Simulation summary

Task: estimate the PET-OMat-S (machine-learned potential) result for monoclinic tantalum titanium phosphide (TaTiP₂) in Pc, No. 7.
Answer: shear modulus (Hill average) 89.44 GPa, Young's modulus (Hill average) 227.4 GPa, highest zone-centre vibration of the computed cell 385.4 cm⁻¹, energy of mixing from TiP and TaP in the I41md structure -12.91 meV/atom, Poisson's ratio (Hill average) 0.271 and longitudinal speed of sound in a polycrystal 6.093 km/s

Task: estimate the DFT-PBEsol result for the (010) surface of Ba2SbSnP in P21/m (4.6 Å film).
Answer: electron affinity 3.13 eV

Q: What does DFT-PBEsol give for yttrium substituting for scandium (Y_Sc) in cubic Laves phase ScAl₂ (1 out of 8)?
A: The density of states within about 0.4 eV of the Fermi level is 0.552 states/eV per atom.

Q: What does DFT-PBEsol give for Mg6MnGa2 in P-62m (remark: not the ground state; without LO-TO splitting)?
A: The highest zone-center phonon frequency is 259 cm⁻¹.

Q: What does DFT (LDA) give for triclinic MnAsSe₂S₂ in P1̄, No. 2 (remark: doubtful: it includes the strain energy of another functional's geometry)?
A: The energy of mixing from MnAsSe4 and MnAsS4 in the C2/m structure is 7.460 meV/atom.

Q: What does DFT-HSE06 give for the (10-10) surface of Zr3CoAl3Sn2 in P-62m (6.0 Å film)?
A: The spin polarisation near the Fermi level is 11.71 % and the largest spin moment on one atom is 1.102 μB.

Task: estimate the r2SCAN-L result for Mn substituting for Rh in Zr3Rh2PdAl3 in P31m (1 in 6).
Answer: density of states within about 0.4 eV of the Fermi level 0.552 states/eV per atom

Task: estimate the DFT-PBEsol result for orthorhombic MgCd₇Ga intermetallic in Fmm2, No. 42.
Answer: bulk modulus 57 GPa

Task: estimate the r2SCAN-L result for Ti5NbRu6 in Immm.
Answer: density of states within about 0.4 eV of the Fermi level 0.476 states/eV per atom

Task: estimate the DFT-r2SCAN result for a neutral vacant molybdenum site (Va_Mo) (14-fold site) in hexagonal Mo₄Cr₃ intermetallic in P6/mmm, No. 191 (28-atom host supercell, Cr-rich regime).
Answer: formation energy 3.04 eV

Task: estimate the PET-MAD-S 1.6 (machine-learned potential) result for a (101̄0)-oriented surface of trigonal HgBi₂ intermetallic in P3̄m1, No. 164 (15.6-Å-thick slab).
Answer: surface energy 0.50 J/m²

Q: What does TASK give for the (11-20) surface of Al5P2As2Sb in R3m (4.0 Å film)?
A: The theoretical band gap is 2.86 eV.

As measured, La2W3O12 (C2/c) has a formation enthalpy of -4540 kJ/mol.
Task: estimate the DFT-HSE06 result for La2W3O12 in C2/c.
Answer: formation energy -2.69 eV per atom

Q: What does DFT-HSE06 give for a neutral vacant palladium site (Va_Pd) (8-fold site) in tetragonal calcium scandium palladium arsenide (Ca₂ScPd₃As₄) in P4̄m2, No. 115 (40-atom supercell, elemental reference states) (remark: doubtful: it includes the strain energy of another functional's geometry)?
A: The formation energy is 1.78 eV.

Q: What does DFT-HSE06 give for tetragonal Y₃Au₂Ga intermetallic in P4/mmm, No. 123?
A: The elastic constant C33 is 122.3 GPa, the elastic constant C44 is 43.63 GPa, the Poisson's ratio (Hill average) is 0.293, the longitudinal speed of sound in a polycrystal is 3.869 km/s, the transverse speed of sound in a polycrystal is 2.093 km/s and the elastic Debye temperature is 244.1 K.

Q: What does DFT-HSE06 give for monoclinic MgHgZn₂Te₃Se in Cm, No. 8?
A: The mean distance from Se to its 4 nearest neighbours is 2.577 Å and the mean distance from Te to its 4 nearest neighbours is 2.733 Å.

Task: estimate the DFT-PBEsol result for indium substituting for gold (In_Au) in L12 AuCu₃ (1 out of 8).
Answer: density of states within about 0.4 eV of the Fermi level 0.311 states/eV per atom

Measurements on undoped CaMoO4 (I41/a) find a band gap of 3.87 eV (powder, optical band gap).
Task: estimate the DD-RSH-CAM result for sulfur substituting for oxygen (S_O) in powellite (CaMoO₄) (1 out of 16).
Answer: theoretical widest gap near the Fermi level 4.855 eV and theoretical gap between filled and empty levels 4.855 eV

Q: What does DFT-r2SCAN give for a (110)-oriented surface of tetragonal Hf₃TaMn₄ intermetallic in P4/mmm, No. 123 (6.6-Å-thick slab)?
A: The net magnetic moment is 1.01 μB per atom.

Q: What does DFT-PBEsol give for a (100)-oriented surface of monoclinic palladium silver fluoride (PdAgF₄) in C2/m, No. 12 (10.7-Å-thick slab)?
A: The work function is 6.37 eV.

Q: What does DFT-PBEsol give for a (100)-oriented surface of monoclinic RuCoNi intermetallic in C2/m, No. 12 (15.7-Å-thick slab)?
A: The surface energy is 2.72 J/m².

Task: estimate the DFT-r2SCAN result for the (010) surface of Fe5As in Cmmm (11.8 Å film) (remark: doubtful).
Answer: surface energy 2.69 J/m²

Q: What does PET-OMAD-S (machine-learned potential) give for the (101) surface of AgAl8 in I4/mmm (10.9 Å film)?
A: The surface energy is 1.03 J/m².

Q: What does DFT-r2SCAN give for orthorhombic InGa₅Sb₃Bi₃ in Pmm2, No. 25?
A: The volume is 31.5 Å³ per atom.